{"compound": "ZrPdCuIn", "space_group": "P42/mmc", "method": "DFT-PBEsol", "density of states within about 0.4 eV of the Fermi level [states/eV per atom]": 0.432}
{"compound": "C54 TiSi2", "space_group": "Fddd", "expt.": "volume = 14.14 Å³/atom (diffraction)", "method": "SOGGA", "volume [Å³/atom]": 14}
{"compound": "Ni2CuSn", "space_group": "Amm2", "method": "PBEsol+DMFT", "largest lasting moment of a d shell in the paramagnet [μB]": 0.082, "largest instantaneous moment of a d shell [μB]": 0.973, "mass enhancement of the quasiparticles": 1.383}
{"compound": "HfMn2Co2Zn", "space_group": "P-4m2", "system": "superlattice period 2 + 2", "method": "DFT-PBEsol", "formation energy [eV/atom]": -0.2}
{"compound": "TaP", "space_group": "I41md", "expt.": "band gap = 0 eV (metallic, no gap)", "method": "DFT-HSE06", "computed band gap [eV]": 0.0}
{"compound": "BiInP2", "space_group": "R3m", "method": "DFT-r2SCAN", "remark": "doubtful: it includes the strain energy of another functional's geometry", "formation energy [eV/atom]": 0.1}
{"compound": "Dy2VAsO8", "space_group": "I-4m2", "system": "superlattice period 1 + 1", "method": "DFT-r2SCAN", "volume [Å³/atom]": 13}
{"compound": "CaScCuSe3", "space_group": "P21/m", "method": "PET-OMat-S (machine-learned potential)", "formation energy [eV/atom]": -1.4}
{"compound": "Sr2HgSn", "space_group": "P4/mmm", "method": "DFT-HSE06", "computed band gap [eV]": 0.0}
{"compound": "MgZrNi4", "space_group": "F-43m", "method": "HISS", "computed band gap [eV]": 0.0}
{"compound": "BeAlGaTe4", "space_group": "P1", "system": "2 + 2 superlattice", "method": "DFT-PBEsol", "computed band gap [eV]": 0.9}
{"compound": "TiRu", "space_group": "P4/nmm", "method": "revTPSS", "density of states within about 0.4 eV of the Fermi level [states/eV per atom]": 0.838}